DFT results

Mg2GeO4 (Imma, #74), -1% axial strain in the [001] direction
functional: DFT-HSE06
remark: without LO-TO splitting
highest zone-center phonon: 815 cm⁻¹
experimental value: unstrained Mg2GeO4 (Fd-3m): highest zone-centre phonon = 777 cm⁻¹ (powder, Raman)

Zn2MgSe3 (P3m1, #156)
functional: PET-OMat-S (machine-learned potential)
remark: without LO-TO splitting
highest zone-center phonon: 299 cm⁻¹

BaCu2GeS4 (P3121)
functional: DFT-PBEsol
remark: without LO-TO splitting
highest zone-center phonon: 384 cm⁻¹

ordered ZnSn0.5Si0.5As2 (I-42m, #121), +0.8% equibiaxial strain in (001)
functional: PET-OMAD-S (machine-learned potential)
remark: without LO-TO splitting
highest zone-center phonon: 391 cm⁻¹

Al3NP2 (P3m1), -1% biaxial strain in the (0001) plane
functional: DFT-PBEsol
remark: without LO-TO splitting
highest zone-center phonon: 667 cm⁻¹

stannite SnMnCu2S4
functional: PET-OMat-S (machine-learned potential)
remark: without LO-TO splitting
highest zone-center phonon: 317 cm⁻¹

Ba2CuAl2 (R-3m)
functional: MACE-MPA-0 (machine-learned potential)
remark: without LO-TO splitting
highest zone-center phonon: 264 cm⁻¹

ordered SrAgP0.5As0.5 (P-6m2, #187), under 1 GPa
functional: PET-MAD-S 1.6+D3(BJ) (machine-learned potential)
remark: without LO-TO splitting
highest zone-center phonon: 228 cm⁻¹

Cs2Au6Se3S (Cm), on the lattice of Fr2Au6Se3S
functional: DFT-PBEsol
remark: without LO-TO splitting
highest zone-center phonon: 333 cm⁻¹

Cd3SSe2 (I-4m2, #119)
functional: DFT (LDA)
remark: without LO-TO splitting
highest zone-center phonon: 266 cm⁻¹

RuIrMoW (Pmmm, #47)
functional: DFT-PBEsol
remark: without LO-TO splitting
highest zone-center phonon: 208 cm⁻¹

CuNiZr4 (I422, #97)
functional: DFT-PBEsol
remark: without LO-TO splitting
highest zone-center phonon: 238 cm⁻¹

AlZnPdRh (P4mm, #99)
functional: PET-MAD-S 1.6 (machine-learned potential)
remark: without LO-TO splitting
highest zone-center phonon: 331 cm⁻¹

SnCdCs2Cl6 (Fm-3m, #225)
functional: BEEF-vdW
remark: without LO-TO splitting
highest zone-center phonon: 245 cm⁻¹

Au2Ta3 (I4/mmm, #139)
functional: WC
remark: without LO-TO splitting
highest zone-center phonon: 184 cm⁻¹

Cu2AuAg5 (I4/mmm, #139)
functional: MACE-MPA-0 (machine-learned potential)
remark: without LO-TO splitting
highest zone-center phonon: 186 cm⁻¹